## bixbyite-type Tm2S3
revPBE results
atomic volume: 25 Å³/atom
expt.: volume = 24.35 Å³/atom (diffraction)

## L21 Co2TiSi
OFR2 results
atomic volume: 12 Å³/atom

## stannite Cu2CdSnSe4
PBE+D3 results
atomic volume: 24 Å³/atom
expt.: volume = 24.26 Å³/atom (diffraction)

## Er2CdS4 spinel
HSEsol results
atomic volume: 24 Å³/atom
expt.: volume = 24.42 Å³/atom (diffraction)